Computed values

Crystal & Space group & Case & expt. & Method & Result \\
\hline
V$_{2}$HfCaO$_{8}$ & #119 & - & - & DD-r²SCANH+SOC & calculated minimum direct band gap 4.976 eV \\
PbPdCl$_{6}$ & #166 & - & - & DFT-PBEsol & calculated minimum direct band gap 0.796 eV \\
Al$_{2}$HgTe$_{4}$ & #111 & - & - & B3LYP & calculated minimum direct band gap 1.932 eV \\
ordered In$_{0.5}$Ga$_{0.5}$S & #11 & +2.4% biaxial strain in the (010) plane & - & DFT-PBEsol & calculated minimum direct band gap 1.325 eV \\
ordered Cd$_{0.2}$Mg$_{0.8}$O & #119 & +2.25% shear strain between [001] and [100] & - & TASK & calculated minimum direct band gap 3.327 eV \\
InHg$_{2}$AgSe$_{4}$ & #121 & - & - & hybrid DFT (HSE06) & calculated minimum direct band gap 0.350 eV; orientationally averaged effective hole mass (harmonic average) 0.108 m0 \\
SrCa2Te3 & P-3m1 & - & - & optB88-vdW & calculated minimum direct band gap 2.798 eV \\
Ag$_{2}$CdI$_{4}$ (silver cadmium iodide) & #111 & - & - & GFN1-xTB (tight binding) & calculated minimum direct band gap 2.687 eV \\
CdAl4Sb4S & R3m & - & - & WC & calculated minimum direct band gap 0.623 eV \\
GaRhNbLi & #216 & - & - & PBE0 & calculated minimum direct band gap 2.163 eV \\
Hf$_{3}$S$_{4}$Se$_{2}$ & #8 & - & - & PBE0 & calculated minimum direct band gap 2.409 eV \\
ordered BeS$_{0.5}$Se$_{0.5}$ & #115 & - & - & hybrid DFT (HSE06) & calculated minimum direct band gap 3.628 eV \\
Li$_{3}$NaB$_{2}$F$_{10}$ & #12 & - & - & GW (G₀W₀@HSE06) & calculated minimum direct band gap 12.66 eV \\
K$_{3}$HCl$_{2}$ & #164 & +1.5% uniaxial strain along [11-20], other dimensions held & - & M05 & calculated minimum direct band gap 6.125 eV \\
InAgMg$_{2}$Se$_{4}$ & #121 & +0.75% biaxial strain in the (100) plane & - & DD-r²SCANH & calculated minimum direct band gap 2.644 eV \\
2H-silicon carbide & #186 & +1% uniaxial strain along [11-20], other dimensions held & unstrained SiC (cubic, F-43m): smallest direct gap = 6.0 eV (300 K) & DFT-PBEsol & calculated minimum direct band gap 3.756 eV \\
InYOSe$_{2}$ & #129 & - & - & mTASK & calculated minimum direct band gap 1.724 eV \\
PdGeS$_{4}$ & #10 & - & - & r²SCAN+rVV10 & calculated minimum direct band gap 0.916 eV \\
Cs$_{2}$AsOF$_{5}$ & #107 & - & - & DD-RSH-CAM+SOC & calculated minimum direct band gap 9.347 eV \\
Ca$_{4}$N$_{2}$ClI & #166 & +1.2% biaxial strain in the (11-20) plane & - & hybrid DFT (HSE06) & calculated minimum direct band gap 3.355 eV; strain energy per atom 2.272 meV/atom; average in-plane stress (σ$_{xx}$ + σ$_{yy}$)/2 (tensile > 0) 1.421 GPa \\
BaZrO3 & R-3 & - & BaZrO3 (cubic perovskite, Pm-3m): smallest direct gap = 5.3 eV (Gamma-Gamma) & DFT (LDA) & calculated minimum direct band gap 4.397 eV \\
LuBiO3 & R-3 & on the lattice of LaBiO3 & - & SCAN0 & calculated minimum direct band gap 5.246 eV \\
SiN3Cl & P21/m & - & - & DFT-PBEsol & calculated minimum direct band gap 2.163 eV \\
SrSbNO$_{2}$ & #46 & - & - & hybrid DFT (HSE06) & calculated minimum direct band gap 1.558 eV \\
InAl2P2Sb & I-4m2 & at 2 GPa & - & BEEF-vdW & calculated minimum direct band gap 1.034 eV \\
ordered Cs$_{1.5}$Rb$_{0.5}$Se & #115 & - & - & r²SCAN0 & calculated minimum direct band gap 3.428 eV \\
MgCdSSe & #160 & +1.5% biaxial strain in the (0001) plane & - & hybrid DFT (HSE06) & calculated minimum direct band gap 2.191 eV \\
LaSb$_{2}$O$_{4}$I & #123 & - & - & DFT (LDA) & calculated minimum direct band gap 1.354 eV \\
GaPt$_{2}$Ti$_{2}$Sb & #122 & - & - & hybrid DFT (HSE06) & calculated minimum direct band gap 1.432 eV \\
FeSi-type ruthenium monosilicide & #198 & -1% biaxial strain in the (111) plane & unstrained RuSi (P213): band gap = 0.31 eV (activated resistivity) & rSCAN & calculated minimum direct band gap 0.387 eV \\
Al$_{3}$InPAs$_{3}$ & #25 & at 4 GPa & - & evGW@r²SCAN & calculated minimum direct band gap 2.166 eV \\
KIBr$_{2}$ & #194 & - & - & hybrid DFT (HSE06) & calculated minimum direct band gap 2.978 eV; orientationally averaged effective hole mass (harmonic average) 2.052 m0 \\